First-principles data

At the r2SCAN+D4 level, ZnGaInO4 (space group R3m, No. 160) (+2% [0001] uniaxial strain, lateral dimensions fixed) shows a theoretical minimum direct band gap of 1.682 eV. In the lab, unstrained ZnGaInO4 (R-3m) shows a band gap of 3.27 eV (powder, optical gap).

At the vdW-DF-C09 level, AlInMgO4 (space group R3m, No. 160) (uniaxial [0001] strain of +2%) shows a theoretical minimum direct band gap of 2.741 eV.

At the HSE06 level, Al3Ga2P3Sb2 (space group R3m, No. 160) (using the Ga2Al3P3As2 cell parameters) shows a theoretical minimum direct band gap of 0.771 eV.

According to HSEsol, Ga2BN2P (space group Imm2, No. 44) has a theoretical minimum direct band gap of 2.323 eV.